Simulation summary

- K2Te2 in P-62m: r2SCAN+rVV10, averaged at 300 K average effective mass of holes 1.18 m₀
- tetragonal InPS$_{4}$ in I-4, no. 82, start: r²SCAN: G0W0@r2SCAN smallest vertical quasi-particle gap at the G₀W₀ level with an r²SCAN reference 4.09 eV, E$_{g}$,dir − E$_{g}$ (G0W0 on r2SCAN) 0.19 eV; vs experiment: band gap = 3.44 eV
- orthorhombic VW$_{2}$B$_{4}$ in Immm, no. 71: r2SCAN D$_{calc}$ 11.81 g/cm^3, formation energy ΔE$_{cp}$ relative to the most competing phases 25 meV atom⁻¹, cohesive energy E$_{c}$ 7.01 eV per atom, density of states at the Fermi level 0.36 per eV per atom
- orthorhombic Rb$_{2}$MgTiO$_{4}$ in Cmc2$_{1}$, no. 36: a learned potential, which relaxed it where DFT didn't volume after relaxation with a machine-learning potential only 18.10 Å3/atom, formation energy after relaxation with a machine-learned potential only -2.663 eV per atom, ML-predicted energy above hull at the ML-relaxed geometry 83 meV atom⁻¹
- orthorhombic LiAg in Pnma, no. 62: r2SCAN V/N 16.1 Å3/atom; vs experiment: LiAg (Pm-3m): volume = 15.90 Å³/atom (diffraction)
- Nb5Ga13 in Cmmm: PBEsol, quasi-harmonic to first order average linear thermal expansion coefficient from 300 to 1000 K calculated with PBEsol 11.2 ×10⁻⁶ K⁻¹, PBEsol coefficient of linear thermal expansion (CLTE) at 300 K, averaged over the three axes 10.7 ×10⁻⁶ K⁻¹, mode-averaged Grüneisen parameter at 300 K calculated with the PBEsol functional 1.73, (∂P/∂T)_V at 300 K from PBEsol 4.34 MPa/K
- orthorhombic Cs$_{3}$PO$_{4}$ in Pmmn, no. 59: r2SCAN, of the electrons alone, at long wavelengths optical index n 1.655, n$_{max}$ − n$_{min}$ 0.014
- cubic NaHfReH$_{6}$ in F-43m, no. 216: r2SCAN heat of formation -0.34 eV per atom
- rhombohedral NaInSe$_{2}$ in R-3m, no. 166: r2SCAN+rVV10 orientation-averaged dn/dp 1.75 10⁻³ per GPa, largest stress-optical coefficient 12.05 per TPa, maximum acousto-optical figure of merit n⁶p²/(ρv³) for longitudinal sound waves 12.64 10⁻¹⁵ s³/kg, maximum Brillouin figure of merit n⁷p²/(ρv) 180 10⁻⁹ m² s/kg
- tetragonal MgRh$_{2}$H$_{2}$ in I4/mmm, no. 139: r2SCAN magnetization M 0.00 μB per atom
- orthorhombic PdTeO$_{3}$ in Pnma, no. 62, temperature: 300: Boltzmann equation in PET-MAD, on a structure that the potential relaxed and DFT didn't Tr(κ$_{L}$)/3 at 300 K (BTE, ML interatomic potential) 4.16 W/m·K, κ$_{L}$ along the highest-κ$_{L}$ direction (BTE, MLIP, 300 K) 4.84 W/m·K, min. principal κ$_{L}$ (300 K, BTE, MLIP) 2.89 W/m·K, max-to-min anisotropy ratio of the phonon thermal conductivity at 300 K from BTE calculations with a machine-learned force field 1.67, average isotopically pure lattice thermal conductivity at 300 K (BTE, machine-learning potential) 4.20 W/m·K, mean relative phonon linewidth at 300 K (BTE, machine-learning potential) 2.3 %
- RbNaNb2O6 in R3m: r2SCAN D$_{calc}$ 4.96 g/cm^3, formation energy ΔE$_{cp}$ relative to the most competing phases 37 meV atom⁻¹, cohesive energy E$_{c}$ 5.87 eV per atom
- hexagonal Fe$_{2}$B$_{3}$ in P6$_{3}$/mmc, no. 194, compare: mixture: PBEsol against the same mixture PBEsol energy relative to the mixture of competing phases 41 meV atom⁻¹
- orthorhombic LaNi$_{3}$Rh$_{2}$ in Cmmm, no. 65: r2SCAN (remark: the magnetic order is undecided) magnetization M 0.00 μB per atom
- tetragonal Rb$_{2}$CaBiI in P4/nmm, no. 129, temperature: 300, bands: hse06, carriers: electrons, doping: 19: strained cells' stresses (r2SCAN) P-wave modulus (AMSET input) 21 GPa
- rhombohedral HgGa$_{4}$As$_{4}$Se in R3m, no. 160: r2SCAN+rVV10 D$_{calc}$ 6.05 g/cm^3, formation energy ΔE$_{cp}$ relative to the most competing phases 17 meV atom⁻¹, cohesive energy E$_{c}$ 3.18 eV per atom
- rhombohedral NaGeAs in R3m, no. 160, temperature: 300, doping: 20: scattering in proportion to the density of states in r2SCAN with spin-orbit coupling Seebeck coefficient at 300 K and an electron concentration of 10²⁰ cm⁻³ with a scattering rate proportional to the density of states -86 μV K⁻¹, S (p = 10²⁰ cm⁻³, T = 300 K, τ⁻¹ ∝ DOS) 121 μV K⁻¹
- rhombohedral Sr$_{2}$HfSnO$_{6}$ in R-3, no. 148: r2SCAN heat of formation -3.08 eV per atom
- tetragonal K$_{4}$Li$_{5}$Au in I4/mmm, no. 139: r2SCAN hyperbolic bandwidth 0.00 eV, chroma 3, CIE L* 90, redness (a*) 1, b* component in CIE L*a*b* color space 2, plasma energy (minimum over polarisation directions) 3.39 eV
- gamma-Ge3N4 in Fd-3m: r2SCAN electronic dielectric constant 6.31, lowest optical phonon frequency at Γ 155 cm⁻¹, top of the phonon spectrum at Γ with the LO–TO correction applied 853 cm⁻¹
- rhombohedral ErNb$_{3}$C$_{4}$ in R-3m, no. 166: r2SCAN heat of formation -0.64 eV per atom
- monoclinic Al$_{3}$B$_{4}$N in Cm, no. 8: PBEsol αK_T (PBEsol, 300 K) 2.79 MPa/K
- NaYPt2As2 in P63/mmc: r2SCAN magnetization M 0.00 μB per atom
- CaYH3F in R3m: r2SCAN calculated band gap 0.00 eV
- hexagonal Nb$_{2}$BeBP in P-6m2, no. 187, temperature: 300, doping: 20: scattering in proportion to the density of states in r2SCAN with spin-orbit coupling Seebeck coefficient at 300 K and an electron concentration of 10²⁰ cm⁻³ with a scattering rate proportional to the density of states -3 μV K⁻¹, S (p = 10²⁰ cm⁻³, T = 300 K, τ⁻¹ ∝ DOS) 5 μV K⁻¹
- hexagonal KBaSb in P6$_{3}$/mmc, no. 194: r2SCAN+rVV10 conduction-band density of states effective mass 0.55 m₀, m*$_{e}$ along the lightest axis 0.21 m₀, electron effective mass in the heaviest direction 0.47 m₀, splitting between the lowest and next conduction bands at the conduction band minimum 0.41 eV, hole DOS mass 0.27 m₀, effective hole mass m$_{h}$* along the direction of smallest mass 0.12 m₀
- tetragonal NaCeBr$_{5}$ in I-4, no. 82: r2SCAN+rVV10 heat of formation -1.69 eV per atom
- tetragonal RbAlO$_{2}$ in I-42d, no. 122: HSE06 calculated band gap 5.73 eV
- trigonal LiScS$_{2}$ in P-3m1, no. 164: r2SCAN electronic dielectric constant 6.27, lowest optical phonon frequency at Γ 145 cm⁻¹, top of the phonon spectrum at Γ with the LO–TO correction applied 434 cm⁻¹, frequency of the softest polar mode 145 cm⁻¹, static birefringence 1.00
- rhombohedral LaHCl in R-3m, no. 166: r2SCAN+rVV10 V/N 22.2 Å3/atom
- bixbyite Ga$_{2}$O$_{3}$: r2SCAN V/N 9.9 Å3/atom; vs experiment: Ga2O3 (C2/m): volume = 10.44 Å³/atom (273 K, diffraction)
- cubic LiMg$_{2}$Pt in Fm-3m, no. 225: PBEsol logarithmically averaged phonon energy ħω_log 14.5 meV, product λ⟨ω²⟩ of EPC constant and mean square phonon frequency 149 meV²